Computed values

orthorhombic Ti$_2$NbVSi$_4$ [Pmmm], -1.5% biaxial strain parallel to (010); DFT (r2SCAN); calculated band gap 0.00 eV
tetragonal Sc$_4$RuCo [I422], under an applied pressure of 4 GPa; DFT-PBEsol; density of states within about 0.2 eV of the Fermi level 1.012 states/eV per atom; shear modulus (Hill average) 28.01 GPa; Young's modulus (Hill average) 77.63 GPa; elastic constant C11 168.9 GPa; elastic constant C12 103.7 GPa; elastic constant C13 70.55 GPa
KMnF3 [I4/mcm], +1.5% uniaxial strain along [001]; DFT (r2SCAN) (remark: not the ground state); largest spin moment on one atom 4.250 μB [measured: unstrained KMnF3 (Pnma): ordered moment = 4.8 μB (for Mn, 10 K, neutron powder diffraction)]
Gd2AgPtAl8Ge4 [C2/m]; SevenNet-l3i5 (machine-learned potential); bulk modulus 87 GPa
orthorhombic Fe$_5$Pt$_4$Mn [Pmmm]; DFT-PBEsol (remark: doubtful); density of states within about 0.2 eV of the Fermi level 1.175 states/eV per atom
monoclinic Ca$_5$MgTe$_5$S [Cm], +1.5% biaxial strain parallel to (100); hybrid DFT (HSE06); calculated band gap 2.38 eV
monoclinic AgCuSnTe$_3$ [P2$_1$/m]; OFR2; energy of formation -0.09 eV per atom
orthorhombic Ti$_6$Fe$_5$Al [Immm], under an applied pressure of 12 GPa; DFT (LDA); density of states within about 0.4 eV of the Fermi level 0.830 states/eV per atom